DFT results

According to DFT-r2SCAN, the (101) surface of FePd3Pt4 (I4/mmm) (ending in half a plane of Fe over Pt) has an E_vac − E_F of 4.95 eV.
According to DFT-r2SCAN, the ordered Ga0.75Al0.25N(001) surface (Pm) (GaN-terminated, with AlN beneath, from the bulk band edges) has an EA of 3.06 eV.
At the DFT-r2SCAN level, Ce/Hf site exchange in CeHf3O8 (P1) (charge: 0) shows a formation energy of a close antisite pair of 0.15 eV.
At the DFT-r2SCAN level, the (112) surface of Ba5InGa2 (I4/mcm) (ending in 2 Ba over Ba) shows an E_vac − E_F of 2.10 eV.
At the DFT-HSE06 level, a random solid solution of GaPAs (As fraction 0.893) (P6_3mc) shows a calculated energy gap of 1.49 eV.
According to r²SCAN with HSE06 band edges, interstitial H in Li5TlO4 (P42/nmc) (remark: further charges may be stable) has a number of singly occupied orbitals in the +1 charge state of 0.00 and a number of singly occupied orbitals in the 0 charge state of 1.
At the r²SCAN with HSE06 band edges level, a Ge vacancy in yavapaiite-type BaGe(PO4)2 shows a number of singly occupied orbitals in the -3 charge state of 1 and a number of singly occupied orbitals in the -4 charge state of 0.00.
According to DFT-HSE06, Ga-site Ca next to Ga-site Li in hexagonal GaN (remark: the host may rearrange around Ca_Ga–Li_Ga(0)) has a binding energy of the complex ((Ca_Ga–Li_Ga)^0 from Ca_Ga^0 + Li_Ga^0, energy released on pairing) of 1.66 eV.
At the DFT-r2SCAN level, the Ti5MoC6(131) surface (C2/m) (Ti5MoC6-terminated, with Ti5MoC6 beneath) shows a scalar surface stress ½ Tr f (positive if tensile) of 3.3 N/m.
According to DFT-r2SCAN, Fe3Se4 (C2/m) has a volume of 20.6 Å3/atom. In the lab, Fe3Se4 (C2/m) shows a volume of 17.70 Å³/atom (diffraction).
According to DFT-r2SCAN, the Al3O3N(100) surface (Pnma) (terminated by half a layer of AlON, with Al2O2, AlON and Al2O2 beneath) has a vertical relaxation of surface nitrogen (negative towards the centre of the slab) of 0.01 angstrom, a vertical relaxation of surface aluminum (negative towards the centre of the slab) of -0.20 angstrom and a vertical relaxation of surface oxygen (negative towards the centre of the slab) of -0.03 angstrom.
At the r²SCAN with HSE06 band edges level, the H interstitial in Sc(TeO3)F (Pnna) shows a ZPL (h⁺ capture at q = 0) of 3.19 eV, a d_FC (hole capture, initial charge state 0) of 1.63 eV, a mean phonon energy E_ph for capture of a hole by the 0 charge state of 51 meV, a lower bound on the electron–phonon coupling strength (Huang–Rhys S) for hole capture at defect charge 0 of 31.9, a classical hole capture barrier (q = 0) of 0.37 eV and a peak emission energy E_em for hole capture at charge 0 (if radiative) of 1.56 eV.